Calculated properties

## L10 PtPd
DFT-PBEsol results
B$_0$: 249 GPa

## beta-V$_2$N (P$\bar{3}$1m)
DFT-PBE results
density of electronic states g(E) within roughly 0.2 eV on either side of the Fermi level: 0.537 states/eV per atom

## Cd2SeTe (P3m1), -3% uniaxial strain along [1-100], other dimensions held
DFT-PBEsol results
strain energy: 6.295 meV atom⁻¹
uniaxial stress (+ tensile, − compressive): -2.049 GPa

## AgAu3O2 (R-3m), +1.5% biaxial strain in the (0001) plane, other dimensions held
HSE06@PBE results
calculated E$_g$: 1.68 eV

## SnZr$_4$Hf$_3$ (Pmm2), +4.5% strain along [001], no Poisson relaxation
RPBE results
density of electronic states g(E) within roughly 0.2 eV on either side of the Fermi level: 1.003 states/eV per atom

## Sn$_2$HfPb$_3$O$_9$ (Cmmm)
MACE-MPA-0 (machine-learned potential) results
cell volume per atom: 14.1 Å³ per atom

## Zn2NBr (P3m1)
r2SCAN+D4 results
formation energy: -0.35 eV/atom

## 2H-SiC (P63mc), started as wurtzite
DFT-PBE results
remark: doubtful: it includes the strain energy of another functional's geometry
energy difference ΔE with respect to the R3m phase: 3.52 meV atom⁻¹

## CoCu (C2/m)
MEAM (force field) results
cell volume per atom: 11.6 Å³ per atom

## ZrFe$_3$K$_2$F$_{12}$ (R$\bar{3}$m)
PBE+U results
magnetization M: 0.22 μB/atom

## AlCu$_2$Ni (R$\bar{3}$m), +0.75% strain applied along the [0001] axis
vdW-DF-cx results
cell volume per atom: 12.1 Å³ per atom

## Sn$_2$SSe (R$\bar{3}$m), under biaxial strain of -0.5% in the (11$\bar{2}$0) plane
LAK results
remark: doubtful: the gap is so narrow that the bands may be crossed or inverted
calculated minimum direct energy gap: 0.073 eV

## Zn$_5$S$_4$Se (R3m)
PET-OMAD-S (machine-learned potential) results
polycrystalline shear modulus in the Voigt-Reuss-Hill approximation: 32.89 GPa
E$_{Hill}$: 85.72 GPa

## Ni$_3$Pd$_3$FeMn (P$\bar{4}$m2)
PET-OMat-S (machine-learned potential) results
B$_0$: 161 GPa

## orthorhombic PbCl$_2$
AM05 results
cell volume per atom: 26.5 Å³ per atom
measured: volume = 25.91 Å³/atom (diffraction)

## SnMg$_2$Li (Cm)
DFT-PBE results
density of electronic states g(E) within roughly 0.2 eV on either side of the Fermi level: 0.328 states/eV per atom
mean Fermi speed: 9.005 10⁵ m/s

## β-CuCl, -1.6% strain applied along the [1$\bar{1}$00] axis
DFT-PBE results
avg. transverse strain ε$_T$: 0.600 %

## Ta5NbN6 (P-6), +1.2% uniaxial strain along [11-20]
DFT-PBEsol results
avg. transverse strain ε$_T$: -0.297 %

## CoCuYP$_2$ (I$\bar{4}$m2), -1.5% strain applied along the [001] axis
DFT-PBE results
lattice constant a: 3.881 Å
cell parameter along the c axis: 9.524 Å
theoretical density: 6.329 g/cc
mean nearest-neighbour distance: 2.429 Å
minimum distance from Y to its nearest neighbors: 2.980 Å
longest Y bond length in the first coordination shell: 3.071 Å

## double perovskite TiLa$_2$MgO$_6$, +2% strain applied along the [100] axis
MACE-MPA-0+D3(BJ) (machine-learned potential) results
cell volume per atom: 12.3 Å³ per atom
measured: unstrained TiLa2MgO6 (P21/c): volume = 12.10 Å³/atom (diffraction)

## NbTaP$_2$ (Pc)
LAK results
remark: doubtful: it includes the strain energy of another functional's geometry
formation energy: -0.95 eV/atom

## NbTaGa$_2$N$_4$ (P3m1), P3m1-ordered, unlike-pair fraction 10%
DFT (LDA) results
density of electronic states g(E) within roughly 0.4 eV on either side of the Fermi level: 0.187 states/eV per atom

## ZnSiN2 (P3m1), +2.4% biaxial strain in the (0001) plane, other dimensions held
GLLB-SC results
calculated minimum direct energy gap: 1.525 eV

## wurtzite AlN (P63mc)
PET-OMAD-S (machine-learned potential) results
frequency of the lowest Γ-point optical mode (negative values denote imaginary frequencies): 225.3 cm-1

## BN (Fmm2)
rev-vdW-DF2 results
frequency of the lowest Γ-point optical mode (negative values denote imaginary frequencies): 743.2 cm-1

## Si (C2/m)
PET-OMAD-S (machine-learned potential) results
polycrystalline shear modulus in the Voigt-Reuss-Hill approximation: 47.42 GPa
E$_{Hill}$: 119.1 GPa
Hill-averaged Poisson ratio: 0.256
H$_V$ (empirical estimate): 7.160 GPa
polycrystalline longitudinal elastic wave velocity v$_l$: 8.032 km s⁻¹
S-wave velocity of the polycrystalline material: 4.601 km s⁻¹
measured: Si (Fd-3m): shear modulus = 64.1 GPa, Young's modulus = 162 GPa, longitudinal speed of sound = 9 km/s (anisotropic), transverse speed of sound = 5.5 km/s; Si (cubic, Fd-3m): Poisson's ratio = 0.28; Si (diamond, Fd-3m): Knoop hardness = 1150 kgf/mm² (300 K)

## Ta2MoCN2 (Amm2), +2.4% shear strain between [001] and [100]
DFT-r2SCAN results
mean nearest-neighbour distance: 2.056 Å
minimum distance from Ta to its nearest neighbors: 2.146 Å
longest Ta bond length in the first coordination shell: 2.194 Å

## TiKOSe (Pmm2), lattice parameters set to RbTiOSe values
DFT-PBE results
mean nearest-neighbour distance: 2.314 Å
K-site bond length averaged over the 2 nearest neighbours: 2.825 Å

## anatase TiO$_2$, input structure in space group C2/c
DFT-r2SCAN results
E − E$_{anatase}$: 0.000 meV atom⁻¹

## Sr2HfZrO6 (Fm-3m)
DFT-PBE results
electron band mass: 0.51 m₀

## Mo$_2$WReO$_{12}$ (Imm2)
DFT (LDA) results
cell volume per atom: 13.4 Å³ per atom

## ZrHfO$_4$ (P$\bar{4}$m2), biaxially strained by +1.5% in the (001) plane, cell otherwise fixed
SevenNet-0 (machine-learned potential) results
frequency of the lowest Γ-point optical mode (negative values denote imaginary frequencies): -37.21 cm-1